Calculations on 9R-BaRuO3 (R-3m) with r2SCAN (remark: the magnetic order is undecided) yield a largest atomic moment of 0.87 μB, a magnetisation of 0.11 T and a size of the spin polarisation at Fermi level of 93 %. When BaRuO3 (3C cubic perovskite, Pm-3m) is measured, the saturation moment per atom is 0.16 μB.

With r²SCAN+rVV10, we obtain for Cs2KMg3P3 (P4/nmm) a density of 3.20 g/cm³, an energy above competing phases of 0 meV/atom and a cohesive energy of 2.88 eV/atom.

With r2SCAN, we obtain for NaFe4Sb12 skutterudite a shear modulus of 51 GPa and a Young's modulus of 123 GPa.

Calculations on HfMoO4 (P21/c) with r²SCAN+U yield a volume of 10.7 Å³/atom.

With r²SCAN+rVV10, we obtain for InCr2BS6 (P21/c) a largest atomic moment of 2.60 μB, a magnetisation of 0.00 T and a lead of parallel spins over the best other order of -11 meV per magnetic atom.

With r2SCAN, we obtain for Sr2Sc2Te5 (Pnma) a volume of 32.5 Å³/atom.

Calculations on ordered ZrPtGe0.5Si0.5 (P21/m) with r²SCAN+D4 yield a bulk modulus of 191 GPa.

With r2SCAN, we obtain for Ag2MgO2 (P-3m1) a formation energy of -1.21 eV/atom.

With r²SCAN+rVV10, we obtain for Cs4VS4 (P42/nmc) a volume of 35.9 Å³/atom.

Calculations on a NaAuNb4Br4F24(001) slab (P-1) with r²SCAN+rVV10 yield a surface energy of 0.12 J/m2.

With r2SCAN, we obtain for NbNiC (Pmma) (remark: the magnetic order is undecided) a largest atomic moment of 0.83 μB, a magnetisation of 0.16 T, a size of the spin polarisation at Fermi level of 37 % and a lead of parallel spins over the best other order of 1 meV per magnetic atom.

Calculations on BaAg4O3 (I-4) with r2SCAN yield a volume of 19.8 Å³/atom.

With r2SCAN, we obtain for the (112) surface of TiMo2Si (P42/mmc) a surface energy of 2.45 J/m2.

With r²SCAN+rVV10, we obtain for BiAuSc2O6 (Ibca) a density of 7.36 g/cm³, an energy above competing phases of 82 meV/atom and a cohesive energy of 5.47 eV/atom.

Calculations on the (021) surface of FeNi2Ge3 (Pnma) with r2SCAN yield a surface energy of 1.48 J/m2.

With r2SCAN, we obtain for Sc3Mn2Si3 (Cmcm) a shear modulus of 75.1 GPa and a Young's modulus of 180 GPa.